First-principles data

Task: estimate the Ziman's formula (on r²SCAN's electron-phonon coupling, with PBEsol's spin-orbit correction) result for Lu3As2Se [I4/mmm] (spin-orbit: if heavy).
Answer: (1/ρ)(dρ/dT) of the phonon-limited resistivity at 300 K in r2SCAN with any SOC correction 0.353 % per K

Q: What does r²SCAN, from the optical spectrum give for InSn [I4_1md]?
A: The conduction-electron plasma energy is 7.75 eV.

Task: estimate the r2SCAN result for LiBaC12 [P6/mmm].
Answer: crystal density 3.28 g cm⁻³, signed distance to the hull of all other phases (positive above) 1 meV per atom, cohesive energy Ec 6.87 eV atom⁻¹ and total DOS at the Fermi energy 0.19 per eV per atom

Q: What does phonons at Γ and the response to a field (r²SCAN+U) give for CsCuO [Cmcm] (temperature: 900, bands: hse06, carriers: electrons, doping: 19)?
A: The static permittivity entered in the AMSET transport calculation is 8.9 and the effective polar optical phonon energy ħω_po is 16 meV.

Task: estimate the strained cells' stresses (r²SCAN+rVV10) result for AgZn2AlTe4 [I-42m].
Answer: P-wave modulus (AMSET input) 79 GPa

Task: estimate the the bands' velocities (r²SCAN, with PBEsol's spin-orbit correction) result for Sc3HfN4 [Pm-3m] (spin-orbit: if heavy).
Answer: ωp (r2SCAN + SOC correction, if any) 5.06 eV

Task: estimate the r2SCAN result for Gd4MgRu [F-43m].
Answer: theoretical energy band gap 0.00 eV

Q: What does HSE06 give for Ag2MgSiTe4 [Pc]?
A: The theoretical lowest direct bandgap is 1.87 eV.

Task: estimate the r²SCAN+U result for alpha-copper molybdate.
Answer: V/N 14.5 Å^3/atom
In the lab, CuMoO4 (P-1) shows a volume of 12.68 Å³/atom (diffraction).

Q: What does r2SCAN give for FeOF [Pmn21]?
A: The bulk elastic modulus is 150 GPa.

Task: estimate the r²SCAN+rVV10 result for ordered Sc2Se0.5S2.5 [Pmmm].
Answer: net magnetic moment μ 0.00 Bohr magnetons per atom

Task: estimate the a fit to the RPA's screening (on r²SCAN's bands) result for Zn2AlAsSe2 [Cmc21].
Answer: screening parameter 1.21 Å⁻¹

Q: What does G0W0 with spin-orbit coupling give for MgAl2SiAs4 [Pmc2_1]?
A: The theoretical energy band gap is 2.46 eV.

Task: estimate the r2SCAN result for Sc3Zr5Ti [P-62m].
Answer: crystal density 5.24 g cm⁻³, signed distance to the hull of all other phases (positive above) 39 meV per atom, cohesive energy Ec 4.99 eV atom⁻¹ and total DOS at the Fermi energy 1.00 per eV per atom

Task: estimate the r²SCAN+U result for SrNiCo2O6 [Cmcm].
Answer: V/N 11.8 Å^3/atom

Q: What does Boltzmann equation in PET-MAD, on a structure that the potential relaxed and DFT didn't give for BaCaSi [F-43m] (temperature: 300)?
A: The coherence fraction κC/κL at 300 K (MLIP, BTE) is 3.22 %, the MLIP-BTE ratio of four-phonon to total scattering for heat-conducting modes at T = 300 K is 18.9 %, the thermal-conductivity-weighted median phonon mean free path at 300 K from the BTE with a machine-learning interatomic potential is 75.7 nm, the κL along a at 300 K (MLIP, BTE) is 3.76 W m⁻¹ K⁻¹, the phononic thermal conductivity κph parallel to the crystallographic b axis at 300 K from the BTE with a machine learning potential (MLP) is 3.76 W m⁻¹ K⁻¹ and the κL,c(300 K) from MLIP + phonon BTE is 3.76 W m⁻¹ K⁻¹.

Q: What does strained cells' levels (r²SCAN, without spin-orbit coupling) give for Cu3TaTe2Se2 [Cmm2] (temperature: 900, bands: hse06, carriers: electrons, doping: 19)?
A: The CBM deformation potential E_def is 1.6 eV.

Task: estimate the r2SCAN result for Ca2TiNbO6 [R3].
Answer: heat of formation -3.19 eV atom⁻¹

Q: What does r2SCAN give for BaWC2 [Pnma]?
A: The net magnetic moment μ is 0.00 Bohr magnetons per atom.

Q: What does Boltzmann equation in PET-MAD, on a structure that the potential relaxed and DFT didn't give for RbK2InAs2 [Ibam] (temperature: 300)?
A: The directionally averaged lattice contribution to the thermal conductivity at 300 K (MLFF + BTE) is 0.52 W m⁻¹ K⁻¹, the lattice contribution to the thermal conductivity at 300 K, maximum over all directions (Boltzmann transport, machine-learnt potential) is 0.59 W m⁻¹ K⁻¹, the Boltzmann-transport lattice thermal conductivity κl along the poorest-conducting direction at 300 K from a machine-learned force field is 0.40 W m⁻¹ K⁻¹, the max/min LTC anisotropy at 300 K (MLIP-BTE) is 1.46, the MLIP-BTE average κ_lat at 300 K with no isotope scattering is 0.52 W m⁻¹ K⁻¹ and the mean relative phonon linewidth at 300 K (BTE, machine-learning potential) is 6.40 %.

Q: What does r2SCAN give for Cs3Sc(PO4)2 [P-3m1]?
A: The shear elastic modulus is 33 GPa and the Young's modulus is 85 GPa.

Q: What does DD-RSH-CAM with spin-orbit coupling give for Zn2Si2As3P [C2]?
A: The theoretical energy band gap is 1.75 eV.

Q: What does r2SCAN give for InGa12AlN14 [R3]?
A: The V/N is 11.6 Å^3/atom.

Task: estimate the HSE06 result for Gd3O3N [R3m].
Answer: theoretical lowest direct bandgap 4.02 eV

Task: estimate the PBEsol, with HSE06's band energies result for ordered Sr0.5Ca0.5O [P4/mmm].
Answer: product of the electron mobility and the 3/2 power of the relative DOS effective mass 51 cm2/V·s and electron mobility μn parallel to c (tetragonal, trigonal or hexagonal symmetry) 40 cm2/V·s

Q: What does Boltzmann equation in PET-MAD, on a structure that the potential relaxed and DFT didn't give for ordered Ga1.25Al1.75O4 [R3m] (temperature: 300)?
A: The directionally averaged lattice contribution to the thermal conductivity at 300 K (MLFF + BTE) is 3.23 W m⁻¹ K⁻¹, the lattice contribution to the thermal conductivity at 300 K, maximum over all directions (Boltzmann transport, machine-learnt potential) is 3.86 W m⁻¹ K⁻¹, the Boltzmann-transport lattice thermal conductivity κl along the poorest-conducting direction at 300 K from a machine-learned force field is 1.97 W m⁻¹ K⁻¹, the max/min LTC anisotropy at 300 K (MLIP-BTE) is 1.95, the MLIP-BTE average κ_lat at 300 K with no isotope scattering is 3.36 W m⁻¹ K⁻¹ and the mean relative phonon linewidth at 300 K (BTE, machine-learning potential) is 1.92 %.

Q: What does AMSET without the carriers' screening of phonons (r²SCAN's bands fitted to HSE06's, with spin-orbit coupling) give for Co3Sn3Ge3IrTe6 [R-3] (temperature: 300, bands: hse06, carriers: electrons, doping: 19)?
A: The electron mobility at 300 K (AMSET) is 56 cm2/V·s, the electron drift mobility along the second-best axis at T = 300 K from AMSET is 53 cm2/V·s, the Fröhlich scattering fraction for electrons in the impurity-free crystal at 300 K is 93 %, the polar optical phonon scattering rate of electrons in the pure crystal at 300 K is 23.6 per ps, the electron mobility at n = 10¹⁹ cm⁻³ and 300 K (AMSET) is 39 cm2/V·s and the AMSET n-type conductivity at 300 K for n = 10¹⁹ cm⁻³ is 63 S/cm.

Q: What does r2SCAN give for La2YPo3 [P-3m1]?
A: The V/N is 35.0 Å^3/atom.

Task: estimate the r²SCAN+rVV10, from the Fermi surface result for Sc3Se4 [C2/m].
Answer: average plasma frequency 3.11 eV

Task: estimate the r²SCAN+D4 result for SbTe [R-3m].
Answer: V/N 30.5 Å^3/atom

Task: estimate the vdW-DF-cx result for MgAs2Te2Se2 [R-3m].
Answer: crystal density 5.64 g cm⁻³ and signed distance to the hull of all other phases (positive above) 29 meV per atom

Q: What does r2SCAN give for SnGeSi2 [I212121]?
A: The heat of formation is 0.07 eV atom⁻¹.